Simulation summary

Within r2SCAN+U, triclinic Li₂AgNiCl₆ in #1 is found to have a net magnetization of 0.00 μB/atom. triclinic C₂₆H₂₄Cl₆Ga₂P₂ in #2 was studied in r2SCAN+rVV10, where its formation enthalpy equals -0.21 eV atom⁻¹. La5Mg in P-62m was studied in r2SCAN, where its ε′(633 nm) equals -19 and its imaginary part of the dielectric constant at a wavelength of 633 nm equals 24. orthorhombic AgReO₄ in #31 was studied in r2SCAN with spin–orbit coupling, where its SOC-induced valence-band spin splitting equals 0.00 meV, its linear spin-splitting coefficient for holes equals 0.08 eV Å, its spin splitting ΔCB equals 0.00 meV and its coefficient α of the linear-in-k spin splitting in the conduction band equals 0.08 eV Å. Within r2SCAN, Mg3Au2Zn9 in Immm is found to have a gold 5d occupation number per atom of 9.8, an occupied Au 5d band centre relative to EF of -5.31 eV, a zinc 3d occupation number per atom of 10 and an occupied Zn 3d band centre relative to EF of -7.83 eV. Mg7In in I4/mmm was studied in r2SCAN, where its ħω_p (intraband, unscreened) equals 7.22 eV, its smallest principal Drude plasma energy ħω_p equals 6.53 eV, its position of the lowest plasmon resonance equals 11.29 eV, its plasmonic FOM (−Re ε/Im ε) at 633 nm equals 2.7, its fraction of incident sunlight absorbed by an opaque specimen equals 12 % and its visible light transmittance of a 10 nm film equals 22 %. Within r2SCAN, trigonal La₃Ga₄Si₆ in #164 is found to have a C11 of 102 GPa, a C12 of 69.2 GPa, a C13 of 51.8 GPa, a C33 of 124 GPa, a C44 of 41.5 GPa and a C14 of 12.0 GPa. Within r2SCAN+rVV10, cubic He in #225 is found to have a cell volume per atom of 66.4 Å³ per atom. Mn2AsO6 in P42/mnm was studied in r2SCAN+U, where its (ρλ)_max (worst transport axis) equals 147 ×10⁻¹⁶ Ω m² and its transport spin polarization Pt equals 100 %. Within HSE06, tetragonal Co₃Ga in #139 is found to have a calculated Eg of 0.00 eV. Within r2SCAN, filled beta-Mn-type Mo₃Pt₂N is found to have a nearest-neighbour Mo–N distance of 2.15 Å and a closest Pt–Pt contact distance of 2.60 Å. Within r2SCAN, orthorhombic Ba₂La₄CuPtO₁₀ in #65 is found to have a bulk modulus K of 124 GPa. Within r2SCAN, triclinic Lu₃Y₁₃O₂₄ in #1 is found to have a Pugh's ratio B/G of 2.24, a longitudinal sound velocity of 6.44 km s⁻¹, a transverse acoustic velocity of 3.41 km s⁻¹, a mean sound velocity vm of 3.81 km s⁻¹, a Debye temperature of 462 K and a minimum lattice thermal conductivity of 1.2 W/(m K). Within r2SCAN, GaAsO4 in I-4 is found to have a cell volume per atom of 16.2 Å³ per atom. Measurements on GaAsO4 (P3121) find a volume of 13.61 Å³/atom (173 K, diffraction). Within r2SCAN, enargite-type Cu₃PS₄ is found to have a modulus of rigidity of 39.1 GPa, an E of 102 GPa, a Poisson ratio (ν) of 0.31, a mass density of 4.24 g/cc, a bulk modulus of 87.5 GPa and a universal elastic anisotropy index of 0.25. Within r2SCAN, hexagonal BaMn₂Al₉ in #191 is found to have a Mn NQCC (absolute value) of 24.4 MHz and a Mn NQR frequency ν_NQR (highest line) of 7.31 MHz.